DFT results

compound	space group	system	functional	result	lab value
thortveitite-type Ca2As2O7	C2/m	-	r²SCAN	theoretical minimum direct band gap 4.38 eV	-
zinc-blende ZnS(110) surface	F-43m	-	band alignment in G0W0 (on r²SCAN's bands)	ionization energy (G0W0) 7.30 eV; electron affinity from one-shot GW 3.50 eV	ionisation energy 7.5 eV ((110) face, photoemission), electron affinity 3.8 eV ((110) face, photoemission ionisation energy minus band gap)
Y5Sb4Se	Immm	-	r²SCAN+rVV10	volume 28.4 A^3/atom	-
Cu7Ge	Fm-3m	-	r²SCAN	bulk elastic modulus 154 GPa	-
Mn3Pd7(510) surface	C2/m	-	PET-MAD	non-dissociative CH4 adsorption energy for structures optimised and evaluated with a machine-learning interatomic potential -0.50 eV	-
alpha-SnO	-	-	r²SCAN+rVV10	theoretical difference between the minimum direct gap and the fundamental band gap of the freestanding monolayer 0.21 eV; ionisation energy of a free-standing layer 5.85 eV; vacuum level difference across the freestanding monolayer 0.00 eV; theoretical band gap increase from bulk to freestanding monolayer 3.42 eV; net magnetic moment per unit area of a freestanding monolayer 0 μB per nm²	-
PtTe2	P-3m1	-	r²SCAN	density 9.56 g cm⁻³; decomposition energy ΔE_d (compound minus competing phases) -79 meV per atom; atomisation energy per atom 3.84 eV atom⁻¹; density of states at the Fermi level 0.38 per eV per atom	density 10.16 g/cm³ (moncheite)
PtCu5Al2	P-4m2	-	r²SCAN	bulk elastic modulus 164 GPa	-
NaAuSn	Pnma	-	r²SCAN	bulk elastic modulus 51 GPa	-
Ca2AgGe2	C2/m	-	r²SCAN	theoretical E_gap 0.00 eV	-
YIr2Si2(103) surface	I4/mmm	-	PBEsol	work function φ 4.41 eV	-
LaNi2Rh3(10-11) surface	P6/mmm	nonmagnetic calculation	r²SCAN	surface energy σ 2.04 J/m^2	-